First-principles data

- molybdenum cobalt silicide MoCoSi (#189), uniaxially strained by +1.5% along [11-20]: GGA-PBE V/N 12.8 Å3/atom
- CrTaO4 (Pmn21), no spin: vdW-DF-C09 (remark: doubtful: it includes the strain energy of another functional's geometry) energy relative to the FM-initialized state 734.1 meV per Cr atom
- zinc-blende ZnS, sheared by +2.4% between the [001] and [110] axes: HSE06@PBE calculated E_gap 3.33 eV [observed: unstrained ZnS (β, F-43m): band gap 3.6 eV (0 K)]
- tantalum vanadium nitride Ta2VN3 (#174): MACE-MPA-0 (machine-learned potential) stiffness matrix element C44 76.49 GPa, isotropic Poisson ratio (VRH) 0.372, speed of sound (longitudinal, polycrystalline) 5.276 km/s, aggregate shear-wave velocity V_S 2.382 km/s, Θ_D (elastic) 365.4 K
- zinc cobalt germanide ZnCo2Ge (#225), at 8 gigapascals: GGA-PBEsol V/N 10.9 Å3/atom
- Ga4PAs3 (P-4m2): AM05 V/N 22.1 Å3/atom
- Pd (Fm-3m): DFT-LDA V/N 14.1 Å3/atom [observed: volume 14.75 Å³/atom (diffraction)]
- MnB12CAs (#46): GGA-PBE maximum site-projected spin moment 3.560 μ_B
- Ta2W2Mo3 intermetallic (#12), biaxially strained by -0.8% in the (001) plane: PET-OMat-S (machine-learned potential) E_strain 2.179 meV atom⁻¹, average in-plane stress (tensile positive) -2.687 GPa
- lanthanum ruthenium aluminum oxide La2RuAlO6 (#123): SevenNet-0 (machine-learned potential) (remark: without LO-TO splitting) highest phonon wavenumber at q = 0 (without LO–TO splitting) 724 1/cm
- AlGaAs2 (Ima2): PW91 (remark: doubtful: it includes the strain energy of another functional's geometry) energy relative to the P-4m2 ordering -0.443 meV atom⁻¹
- iron nitride Fe2N3 (#164): GGA-PBEsol density of electronic states g(E) within roughly 0.2 eV on either side of the Fermi level 0.413 states/eV per atom, spin polarization P close to the Fermi level 39.32 %, shear modulus (VRH average) 137.8 GPa, Hill Young's modulus E_H 347.6 GPa, stiffness matrix element C11 396.8 GPa, stiffness matrix element C12 128.7 GPa
- alpha-quartz GeO2 (P3121): AM05 (remark: doubtful: it includes the strain energy of another functional's geometry) total energy with respect to the P41212 structure 0.45 meV atom⁻¹
- magnesium zinc oxide MgZn3O4 (#156), biaxially strained by +1% in the (0001) plane: r2SCAN meta-GGA ε_zz (z normal to the (0001) plane) -1.079 %
- manganese zinc sulfide MnZnS2 (#164), in the unit cell of MnZnSe2: GGA-PBEsol net magnetic moment μ 1.25 μB/atom
- HAlO2 (Pa-3): r2SCAN meta-GGA cell length a 4.755 Å, calculated density 3.705 g/cm³, mean distance to the closest neighbouring atom 1.373 Å, min. O–1NN distance 1.180 Å, maximum distance from O to its first-shell neighbors 1.180 Å [observed: HAlO2 (diaspore, Pnma): density 3.4 g/cm³]
- Ge5SiN8 (Pm), +0.5% uniaxial strain along [010]: GGA-PBEsol E_strain 0.348 meV atom⁻¹, applied uniaxial stress (σ > 0 for tension) 1.911 GPa
- TiSiC2 (#156): PET-OMat-S (machine-learned potential) compression modulus 175 GPa
- ruthenium cobalt silicide RuCoSi4 (#123), at 16 gigapascals: GGA-PBE density of electronic states g(E) within roughly 0.2 eV on either side of the Fermi level 0.368 states/eV per atom
- magnesium cadmium zinc oxide MgCdZn4O6 (#8): GGA-PBEsol calculated E_g (direct) 0.732 eV
- PdNi2ZnSb4 (P2/m), -3% biaxial strain in the (100) plane: GGA-PBE density of electronic states g(E) within roughly 0.2 eV on either side of the Fermi level 0.409 states/eV per atom, E_strain 18.54 meV atom⁻¹, average in-plane stress (tensile positive) -4.922 GPa
- Sn3SiGe4 (#8), biaxially strained by +1% in the (001) plane: MACE-MPA-0 (machine-learned potential) V/N 27.7 Å3/atom
- BiSbTe3, two-dimensional crystal, in-plane strain: +3%, biaxial: GGA-PBEsol E_strain 12.05 meV atom⁻¹, mean in-plane stress (σ_xx + σ_yy)/2 (negative in compression) 2.006 N/m
- GeSi2N4 (#11), biaxially strained by +1.6% in the (001) plane: GGA-PBE average in-plane stress (tensile positive) 6.149 GPa
- beta-Ti3Au (#223): LAK V/N 17.0 Å3/atom [observed: volume 16.54 Å³/atom (diffraction)]
- Au3Ag3In2Sn (P3m1): GGA-PBE density of electronic states g(E) within roughly 0.2 eV on either side of the Fermi level 0.369 states/eV per atom
- Fe3PtNi3 intermetallic (#160), biaxially strained by +2.4% in the (0001) plane: r2SCAN meta-GGA density of electronic states g(E) within roughly 0.2 eV on either side of the Fermi level 0.863 states/eV per atom, spin polarization P close to the Fermi level -65.63 %, maximum site-projected spin moment 3.095 μ_B
- tungsten molybdenum carbide WMoC2 (#25): r2SCAN meta-GGA maximum distance from W to its first-shell neighbors 2.197 Å
- AuCu3-type LaBi3: rSCAN calculated E_gap 0.00 eV
- Bi2S3, sheet: DFT-LDA (remark: doubtful) reciprocal of the direction-averaged inverse hole effective mass 0.835 m₀
- WMoGeSi3 (#99), biaxially strained by +1% in the (001) plane: r2SCAN meta-GGA cell length a 3.270 Å, c-axis length 7.882 Å, calculated density 8.604 g/cm³, mean distance to the closest neighbouring atom 2.582 Å, min. Si–1NN distance 2.548 Å, maximum distance from Si to its first-shell neighbors 2.749 Å
- TiSiO4 (#113), in the unit cell of GeSiO4: r²SCAN+D3(BJ)-ATM stiffness matrix element C33 726.0 GPa, stiffness matrix element C44 188.0 GPa